{"compound": "Zn4InAlO7", "space_group": "P63/mmc", "method": "DFT (PBEsol)", "ΔHf [eV/atom]": -1.81}
{"compound": "Al6TiNi3Pt2", "space_group": "Amm2, no. 38", "system": "+1.5% uniaxial deformation along [100]", "method": "DFT (r2SCAN)", "remark": "doubtful: the average over energy may be far from the value at the Fermi level itself, and can even change the other way", "density of electronic states g(E) within roughly 0.4 eV on either side of the Fermi level [states/eV per atom]": 0.434}
{"compound": "Cu2LuSi", "space_group": "Cmcm, no. 63", "system": "+2% biaxial strain parallel to (100)", "method": "DFT (r2SCAN)", "lattice parameter a [Å]": 3.869, "cell parameter along the b axis [Å]": 9.984, "c-axis lattice parameter [Å]": 6.558, "ρ [g/cm³]": 8.656, "mean NN distance [Å]": 2.537, "shortest Lu–neighbor distance in the first coordination shell [Å]": 2.851}
{"compound": "ZnRb2H4", "space_group": "I4/mmm, no. 139", "method": "DFT-LDA", "remark": "doubtful", "directional harmonic mean hole mass ⟨1/mh*⟩⁻¹ [m_0]": 0.493}
{"compound": "AgCuBa4Sb2O8", "space_group": "I4/mmm, no. 139", "method": "DFT (r2SCAN)", "density of electronic states g(E) within roughly 0.4 eV on either side of the Fermi level [states/eV per atom]": 0.286}
{"compound": "scheelite-type KTcO4", "space_group": "I41/a", "system": "-1.6% biaxial strain in the (001) plane", "method": "hybrid DFT (HSE06)", "calculated bandgap [eV]": 4.79}
{"compound": "ordered Cd0.5Zn0.5Se", "space_group": "P3m1, no. 156", "system": "-3.6% biaxial strain parallel to (0001)", "method": "DFT (PBEsol)", "lattice strain Δd/d0 of the (0001) planes [%]": 2.708}
{"compound": "NiFe3", "space_group": "P2/m, no. 10", "system": "+2% uniaxial deformation along [100]", "method": "DFT (r2SCAN)", "density of electronic states g(E) within roughly 0.2 eV on either side of the Fermi level [states/eV per atom]": 0.618, "mean Fermi speed [10⁵ m/s]": 3.949, "spin polarisation in the vicinity of the Fermi level [%]": -60.29, "maximum site-projected spin moment [Bohr magnetons]": 2.772}
{"compound": "Al3In3As4P2", "space_group": "Cm, no. 8", "system": "at 1.5 GPa", "method": "DFT (PBEsol)", "directional harmonic mean hole mass ⟨1/mh*⟩⁻¹ [m_0]": 0.204}
{"compound": "C28H12F4N4O2S2", "space_group": "P-1, no. 2", "system": "at 3 GPa", "method": "HSE06+D3", "calculated minimum direct energy gap [eV]": 0.819}
{"compound": "MnLiI4", "space_group": "P2/m, no. 10", "method": "PBEsol+DMFT", "maximum PM-phase persistent d-shell moment [Bohr magnetons]": 4.399, "maximum short-time (τ = 0) d-shell moment [Bohr magnetons]": 4.474}
{"compound": "Mg2Si", "space_group": "Fm-3m, no. 225", "measured": "volume 21.34 Å³/atom (diffraction)", "method": "PET-OMat-S (machine-learned potential)", "average volume per atom [Å³/atom]": 21.5}
{"compound": "SnTlCsF6", "space_group": "P312, no. 149", "method": "PBEsol+D3(BJ)", "remark": "doubtful: it relaxed to a cell whose proportions differ from the given one's by over 8%", "calculated minimum direct energy gap [eV]": 4.168}
{"compound": "Nb2Ca2O7", "space_group": "C2/m, no. 12", "system": "-1% biaxial strain parallel to (001)", "measured": "unstrained Nb2Ca2O7 (Pna21): volume 12.72 Å³/atom (diffraction)", "method": "DFT (PBEsol)", "average volume per atom [Å³/atom]": 15.7}
{"compound": "PdGeO3", "space_group": "C2/m, no. 12", "method": "ωB97X", "calculated minimum direct energy gap [eV]": 8.184, "optical transition energy (median) [eV]": 15.30}
{"compound": "Mn2CrBr6", "space_group": "C2/m, no. 12", "method": "B1WC", "maximum site-projected spin moment [Bohr magnetons]": 4.521}